Simulation summary

TaLi5O5 in C2/m, No. 12
functional: GGA-PBEsol
volume: 9.9 Å³/atom

Zn3SSeTe in P3m1, No. 156, +1.5% (11-20) biaxial strain
functional: GGA-PBE
volume: 24.7 Å³/atom

ZnAl6SiN8 in Pm
functional: GGA-PBEsol
volume: 10.4 Å³/atom

ordered CsCl0.5Br0.5 in P4/mmm, No. 123, +3% (001) biaxial strain
functional: PBEsol+D3(BJ)
volume: 35.4 Å³/atom

rutile tin dioxide, +2.4% (001) biaxial strain
functional: PET-OMat-S+D3(BJ) (machine-learned potential)
volume: 12.8 Å³/atom
experiment: unstrained SnO2 (P42/mnm): volume 11.92 Å³/atom (diffraction)

TaTe4 (tantalum tetratelluride) in P4/mcc, No. 124, -1.2% (001) biaxial strain
functional: GGA-PBE
volume: 30.4 Å³/atom
experiment: unstrained TaTe4 (P4cc): volume 28.89 Å³/atom (diffraction)

KCdSb in P4/nmm
functional: GGA-PBEsol
volume: 31.2 Å³/atom

W2NbCN2 in P3m1, No. 156
functional: r2SCAN meta-GGA
volume: 12.6 Å³/atom

WTaTe8 in P422, No. 89, ε_[001] = -1.5%, uniaxial
functional: PBE+D3(BJ)
volume: 27.9 Å³/atom

SnGeSi6 in P-42m
functional: MACE-MPA-0 (machine-learned potential)
volume: 22.5 Å³/atom

RuSi2 in Fm-3m
functional: RPBE
volume: 15.6 Å³/atom

ReW2 in Fmmm, No. 69, -1% (001) biaxial strain
functional: EAM (force field)
volume: 14.7 Å³/atom

CoBaOSe in Cmcm, No. 63, +1.2% (001) biaxial strain
functional: GGA-PBEsol
volume: 20.1 Å³/atom

NbTi2WS8 in P-6m2, No. 187
functional: PBE+D3(BJ)
volume: 18.1 Å³/atom

ordered InSb0.8As0.2 in R3m, No. 160, ε_[0001] = -1.5%, uniaxial
functional: GGA-PBEsol
volume: 33.1 Å³/atom

beta-magnesium arsenide in P-3m1, No. 164, +1% (10-10) biaxial strain
functional: revTPSS
volume: 21.5 Å³/atom
experiment: unstrained Mg3As2 (Pn-3m): volume 22.70 Å³/atom (diffraction)

ordered In0.8Ga0.2Sb in R3m, No. 160
functional: GGA-PBE
volume: 35.2 Å³/atom

Pb3STe2 in I4/mmm, No. 139
functional: GGA-PBEsol
volume: 31.0 Å³/atom

MgF2 in Imma, started as C2/m
functional: PET-MAD-S 1.6 (machine-learned potential)
volume: 18.0 Å³/atom
experiment: MgF2 (P42/mnm): volume 10.73 Å³/atom (diffraction)

hexagonal tungsten carbide in P-6m2, No. 187
functional: BLYP
volume: 10.9 Å³/atom
experiment: volume 10.38 Å³/atom (300 K, diffraction)

B2 MnPd
functional: r2SCAN meta-GGA
remark: not the ground state
volume: 15.0 Å³/atom
experiment: volume 15.63 Å³/atom (diffraction)

MnCa6N5 in P6_3/mcm, No. 193, ferromagnetic order
functional: GGA-PBEsol
volume: 16.7 Å³/atom

Ag2ZnSnS4 (silver zinc tin sulfide) in I-42m, No. 121, +0.75% (110) biaxial strain
functional: PET-MAD-S 1.6 (machine-learned potential)
volume: 23.1 Å³/atom

Ti2LiSe4 in Fd-3m, No. 227
functional: GFN1-xTB (tight binding)
volume: 19.9 Å³/atom

SnTiBa2O6 in Fm-3m, No. 225, +0.8% (001) biaxial strain
functional: PET-OMat-S (machine-learned potential)
volume: 14.0 Å³/atom

Cu3Au-type PtNi3
functional: SevenNet-0 (machine-learned potential)
volume: 12.1 Å³/atom

TiOF2 (titanium oxyfluoride) in P4/mmm, No. 123, at 4.5 GPa
functional: DFT-LDA
volume: 13.2 Å³/atom

Al2SnWO8 in Cm
functional: PET-MAD-S 1.6 (machine-learned potential)
volume: 11.8 Å³/atom

bcc tin
functional: GFN1-xTB (tight binding)
volume: 19.6 Å³/atom
experiment: Sn (I41/amd): volume 27.06 Å³/atom (298 K, diffraction)

SnCu2Ag in Amm2, No. 38
functional: GGA-PBEsol
volume: 15.4 Å³/atom

Hf2SrBaO6 in P4/mmm, No. 123, P4/mmm ordering, 33% unlike pairs
functional: GGA-PBEsol
volume: 14.0 Å³/atom

AlGaInN3 in P2_1, No. 4
functional: GGA-PBEsol
volume: 12.2 Å³/atom